Simulation summary

Q: What does DFT (LDA) give for Cs2Au2Br3Cl3 (Fmm2) (remark: doubtful: it includes the strain energy of another functional's geometry)?
A: The heat of formation is -1.13 eV atom⁻¹.

Task: estimate the PBE+D3 result for CaBe2AsP (C2/m, no. 12).
Answer: heat of formation -0.70 eV atom⁻¹

Q: What does PET-OMat-S (machine-learned potential) give for L1₀-ordered AuAg?
A: The heat of formation is -0.07 eV atom⁻¹.
In experiments on Ag0.5Au0.5 (alloy, Fm-3m), the formation enthalpy is -0.95 kcal/mol (solid solution).

Task: estimate the DFT-PBE result for Tl2ClBr (R-3m) (remark: doubtful: it includes the strain energy of another functional's geometry).
Answer: heat of formation -0.97 eV atom⁻¹

Task: estimate the DFT-PBEsol result for 2H-WTe2 (remark: doubtful: it includes the strain energy of another functional's geometry).
Answer: heat of formation -0.09 eV atom⁻¹
Experimentally, WTe2 (Pmn21) has a formation enthalpy of -38 kJ/mol, or -0.131 eV/atom (single crystal, 298.15 K, fluorine combustion calorimetry).

Q: What does PET-OMAD-S (machine-learned potential) give for a 2D form of HfZrTaSe6 (Cm, no. 8) (layer count 1) (remark: doubtful: it includes the strain energy of another functional's geometry)?
A: The heat of formation is -1.12 eV atom⁻¹.

Task: estimate the DFT-PBEsol result for InGaSb2 (P3m1, no. 156).
Answer: heat of formation -0.06 eV atom⁻¹

Task: estimate the SevenNet-0 (machine-learned potential) result for Hf4CN (Cmmm, no. 65).
Answer: heat of formation -1.00 eV atom⁻¹

Task: estimate the DFT-PBEsol result for ScIn2Al2N5 (R3m, no. 160).
Answer: heat of formation -0.85 eV atom⁻¹

Q: What does PET-OMat-S (machine-learned potential) give for a sheet of HfTiSe2Te2 (P2/m) (1 layer) (remark: doubtful: it includes the strain energy of another functional's geometry)?
A: The heat of formation is -0.97 eV atom⁻¹.

Task: estimate the DFT-PBE result for a 2D form of SnPt2Se6 (C2/m, no. 12) (layer count 1) (remark: doubtful: it includes the strain energy of another functional's geometry).
Answer: heat of formation -0.38 eV atom⁻¹

Task: estimate the r2SCAN+rVV10 result for SnSb2Te4 (R-3m, no. 166) (remark: doubtful: it includes the strain energy of another functional's geometry).
Answer: heat of formation -0.18 eV atom⁻¹
In the lab, SnSb2Te4 (R-3m) shows a formation enthalpy of -143.6 kJ/mol, or -0.2126 eV/atom (powder, 298 K, EMF of concentration cells).

Task: estimate the DFT (LDA) result for β-ZrSi (Cmcm, no. 63) (remark: doubtful: it includes the strain energy of another functional's geometry).
Answer: heat of formation -1.02 eV atom⁻¹
Experimentally, ZrSi (orthorhombic) has a formation enthalpy of -35.4 kcal/mol, or -0.768 eV/atom.

Task: estimate the MACE-MPA-0 (machine-learned potential) result for SrHfZn4Sb4 (P2/m, no. 10) (remark: doubtful: it relaxed to a cell whose proportions differ from the given one's by over 8%).
Answer: heat of formation -0.23 eV atom⁻¹

Task: estimate the DFT-PBEsol result for Ni6PSn2 (P-62m, no. 189).
Answer: heat of formation -0.35 eV atom⁻¹

Task: estimate the DFT-PBEsol result for Cu2ZnSnSeS3 (P1).
Answer: heat of formation -0.46 eV atom⁻¹

Task: estimate the SevenNet-l3i5+D3(BJ) (machine-learned potential) result for HfZrO4 (P2_1/m, no. 11).
Answer: heat of formation -3.48 eV atom⁻¹

Q: What does DFT-r2SCAN give for Sr3Ta2NbO9 (P-3m1, no. 164)?
A: The heat of formation is -3.12 eV atom⁻¹.

Q: What does DFT-r2SCAN give for Ga4SbAs2P (P-42m, no. 111)?
A: The heat of formation is -0.37 eV atom⁻¹.

Q: What does DFT-r2SCAN give for LuSc3S4 (Pm-3m, no. 221)?
A: The heat of formation is -2.13 eV atom⁻¹.

Q: What does DFT-PBEsol give for a 2D form of Sb3InGa2Se6Te3?
A: The heat of formation is -0.28 eV atom⁻¹.

Task: estimate the DFT (LDA) result for Ga3As2Bi (I-4m2, no. 119) (remark: doubtful: it includes the strain energy of another functional's geometry).
Answer: heat of formation -0.13 eV atom⁻¹

Q: What does DFT-PBEsol give for WO2Cl2 (Pmc21) (remark: doubtful: it includes the strain energy of another functional's geometry)?
A: The heat of formation is -1.74 eV atom⁻¹.
In experiments on WO2Cl2 (Immm), the formation enthalpy is -780.3 kJ/mol (298.15 K).

Q: What does PBE+D3(BJ) give for In2Ga3AlSb3As3 (Cm, no. 8)?
A: The heat of formation is -0.14 eV atom⁻¹.

Task: estimate the DFT-PBEsol result for VCoSi (Pnma, no. 62).
Answer: heat of formation -0.67 eV atom⁻¹

Q: What does r2SCAN+D3(BJ) give for W3MoS7Te (Cm, no. 8)?
A: The heat of formation is -0.87 eV atom⁻¹.

Q: What does DFT-PBE give for NaLaO2 (I4_1/amd, no. 141)?
A: The heat of formation is -2.62 eV atom⁻¹.

Q: What does DFT-PBE give for IrSe2 (C2/m)?
A: The heat of formation is -0.32 eV atom⁻¹.

Task: estimate the DFT (LDA) result for In2Ga4PSbAs4 (Pm, no. 6).
Answer: heat of formation -0.24 eV atom⁻¹

Task: estimate the DFT-PBEsol result for LaPtIn (P-62m, no. 189).
Answer: heat of formation -0.97 eV atom⁻¹

Q: What does DFT-r2SCAN give for Ti2NbN3 (I4/mmm, no. 139) (remark: doubtful: it includes the strain energy of another functional's geometry)?
A: The heat of formation is -1.69 eV atom⁻¹.

Q: What does DFT-PBEsol give for Cs2ClBr (R-3m, no. 166) (remark: doubtful: it includes the strain energy of another functional's geometry)?
A: The heat of formation is -1.94 eV atom⁻¹.